Simulation summary

Crystal & Space group & System & Functional & Remark & Result & measured \\
\hline
LiPbBrF₂ & P4mm & - & r²SCAN+rVV10 & - & average volume per atom 19.1 Å^3/atom & - \\
Li₂NiFeO₄ & P-1 & - & r2SCAN & - & average volume per atom 8.7 Å^3/atom & - \\
ordered EuBr₀.₅Cl₁.₅ & Pmn2₁ & - & PBE & - & magnetization M 2.33 μB per atom & - \\
U₃ON₂ & C2/m & - & r2SCAN & - & crystallographic density Dx 14.31 g cm⁻³; cohesive energy 6.69 eV/atom; total DOS at the Fermi energy 0.73 per eV per atom & - \\
TaBP & Pnma & - & PBE & - & crystallographic density Dx 9.47 g cm⁻³; E_compound − E_competing phases 337 meV atom⁻¹; cohesive energy 6.37 eV/atom; total DOS at the Fermi energy 0.47 per eV per atom & - \\
CaNiSn3 & I4mm & - & r2SCAN & - & formation enthalpy -0.36 eV/atom & - \\
CsSb₂ & C2/m & - & HSEsol & - & computed band gap Eg 0.69 eV & - \\
BaVS₃ & Cc & - & r2SCAN & - & formation enthalpy -1.67 eV/atom & - \\
ordered NiSe₀.₅S₀.₅ & P-6m2 & - & r²SCAN linear response, Monte Carlo & - & T_N (linear response) 625 K & - \\
MgSnF6 & R-3 & - & PBE & - & average volume per atom 15.0 Å^3/atom & - \\
MoBrCl₃ & Immm & - & HSEsol & - & average volume per atom 26.3 Å^3/atom & - \\
BaNi₂F₆ & Fm-3m & start: r²SCAN & spin-polarised G0W0@r²SCAN & - & G0W0 quasiparticle energy of the lowest unoccupied d level measured from EC (r2SCAN start) 0.00 eV & - \\
LaOS & Cmce & - & PBE & - & average volume per atom 19.7 Å^3/atom & volume 19.43 Å³/atom (diffraction) \\
RbHg₂Br₅ & I4/mcm & non-spin-polarized & r²SCAN+rVV10 & - & average volume per atom 34.8 Å^3/atom & - \\
Mn₃NiBi₃ & R3m & - & r2SCAN & - & computed band gap Eg 0.00 eV & - \\
GdRh₅H₃ & P-6m2 & - & r2SCAN & - & formation enthalpy -0.21 eV/atom & - \\
KIrGe4 & I4/mcm & - & r2SCAN & - & shear modulus μ 28 GPa; tensile modulus 69 GPa & - \\
K₂LaRu₂O₇ & I4/mmm & - & r2SCAN & - & computed band gap Eg 0.00 eV & - \\
NiTcO₃ & R3c & - & HSE06 & - & computed band gap Eg 2.79 eV & - \\
Cd2Mn3O8 & C2/m & - & HSE06 & - & computed lowest direct bandgap 3.28 eV & - \\
TlBa4Cu3O8 & P4/mnc & - & a study of an altermagnet's splitting in HSE06 (with r²SCAN's k-mesh correction) & from a coarse k-mesh & average altermagnetic spin splitting (HSE06) 0.049 eV & - \\
LiZn₂AlTe₄ & I-42m & - & r2SCAN & - & formation enthalpy -0.70 eV/atom & - \\
Na₂ZnGe & Cmcm & - & r2SCAN & - & crystallographic density Dx 3.35 g cm⁻³; E_compound − E_competing phases -47 meV atom⁻¹; total DOS at the Fermi energy 0.06 per eV per atom & - \\
Zr₂Ir & I4/mcm & - & r2SCAN & - & crystallographic density Dx 10.19 g cm⁻³; cohesive energy 6.90 eV/atom; total DOS at the Fermi energy 0.97 per eV per atom & - \\